UNi8 (I4/mmm), (211) surface, no spin; r2SCAN; surface energy 2.13 J/m2
Cr3Si-type Nb3Rh; r2SCAN; volume 17.1 Å³/atom; vs measured: volume = 16.73 Å³/atom (diffraction)
Mn17Fe12 (I-43m); a learned potential, harmonic, on a structure that the potential relaxed and DFT didn't; lowest optical phonon at Γ (negative if imaginary) by a learned potential 112 cm⁻¹; highest phonon at Γ without the LO shift by a learned potential 323 cm⁻¹; lowest phonon among the waves that double the cell (negative if imaginary) by a learned potential 72 cm⁻¹; most imaginary phonon (negative, or 0 if there is none) by a learned potential 0 cm⁻¹; top of the phonon spectrum by a learned potential 323 cm⁻¹; mean phonon frequency by a learned potential 201 cm⁻¹
NaCa4B3N6 (Im-3m); r2SCAN; energy of formation -1.28 eV/atom
Ta8CN7 (Fm-3m); r²SCAN, from the optical spectrum; plasma energy of the free electrons 7.89 eV
Na2Ni3O5 (C2/m); r²SCAN+U; energy of formation -1.29 eV/atom
In6S7 (hexaindium heptasulfide) (P21/m), temperature: 300; Boltzmann equation in PET-MAD, on a structure that the potential relaxed and DFT didn't; share of the lattice thermal conductivity that is tunnelling between modes at 300 K by the Boltzmann equation in a learned potential 33.42 %; share of the heat-carrying phonons' scattering that is by four-phonon collisions at 300 K by the Boltzmann equation in a learned potential 12.6 %; free path beyond which half of the heat is carried at 300 K by the Boltzmann equation in a learned potential 4.8 nm; lattice thermal conductivity along a at 300 K by the Boltzmann equation in a learned potential 0.60 W/(m K); lattice thermal conductivity along b at 300 K by the Boltzmann equation in a learned potential 1.33 W/(m K); lattice thermal conductivity along c at 300 K by the Boltzmann equation in a learned potential 0.53 W/(m K)
AgCdInS3 (Cm); HSE06; volume 25.1 Å³/atom
SrO2 (strontium peroxide) (Immm); HSE06; calculated band gap 4.25 eV
TiGe2O6 (P42/mnm); TASK; calculated band gap 2.42 eV
Rh (Fm-3m), (331) surface; r2SCAN; surface energy 2.60 J/m2
ScMg2Sn (I4/mmm); r²SCAN+rVV10; width of the hyperbolic range of photon energy 0.00 eV; chroma C* 3; lightness L* 76.3; redness a* 3; yellowness b* -1; least plasma energy over polarisations 4.87 eV
AcOCl (P4/nmm); r2SCAN; volume 21.6 Å³/atom; vs measured: volume = 21.31 Å³/atom (diffraction)
LaAuO2 (R-3m); HSE06; calculated least direct gap 3.84 eV; calculated band gap with spin-orbit coupling 3.46 eV; density 7.90 g/cm³; energy above competing phases 26 meV/atom
BaTe2 (barium ditelluride) (I4/mcm), (100) surface plane; r2SCAN; surface energy 0.42 J/m2
CuPN2 (I-42d); r²SCAN+rVV10; volume 9.5 Å³/atom
ScCu2 (Imma); r2SCAN; volume 15.3 Å³/atom
Sr6CaSn(BO3)6 (4-3-11) surface (R-3); r2SCAN (remark: may be polar); surface energy 1.10 J/m2
HfZr3N4 (R-3m); Eliashberg theory (on r²SCAN's linear response, with PBEsol's spin-orbit correction); Sommerfeld coefficient γ in r2SCAN, with any correction for spin-orbit coupling 10.87 mJ/(mol K²); superconducting temperature by anisotropic Eliashberg theory in r2SCAN, with any correction for spin-orbit coupling 13.4 K; electron-phonon coupling λ 0.85; superconducting temperature by isotropic Eliashberg theory 12.8 K; spread of the superconducting gap over the Fermi surface in r2SCAN, with any correction for spin-orbit coupling 45 %; London penetration depth without defects in r2SCAN, with any correction for spin-orbit coupling 34 nm
SrAl(BO3)F2 (P-62c); HSE06; calculated band gap 8.25 eV
AlB2-type TaB2 (P6/mmm); r2SCAN; share of sunlight that a flat surface absorbs 22 %; transmittance of daylight through a film 10 nm thick 22 %; plasmonic quality −ε1/ε2 at 250 nm 0.00; reflectance at 250 nm 37 %; contrast of the reflectance between polarisations at 250 nm 4 points
Sc4SeS4 (C2/m); r2SCAN; phonon-limited resistivity at 300 K along the best direction in r2SCAN, with any correction for spin-orbit coupling 37.60 μΩ cm
CaCoN (P42/mmc); Boltzmann equation in r²SCAN; share of the lattice thermal conductivity that is tunnelling between modes at 300 K by the Boltzmann equation in r2SCAN 1.77 %; mean width of the phonons, as a share of their frequency, at 300 K by the Boltzmann equation in r2SCAN 1.02 %
CoPt2Al4 (R-3m), wavelength: 633, thickness: 10; PBEsol, from the optical spectrum; plasma energy of the free electrons 4.44 eV